{"compound": "BaAg2MnS4", "space_group": "#23", "method": "OFR2", "computed band gap [eV]": 0.0}
{"compound": "β-MgMoO4", "space_group": "C2/m", "system": "-2.25% biaxial strain in the (001) plane", "method": "PBEsol0", "computed band gap [eV]": 6.0, "measured": "MgMoO4 (C2/m): optical gap 4.97 eV (the energy at which the edge's Urbach tails converge, from 100 to 500 K, by optical absorption, on a single crystal)"}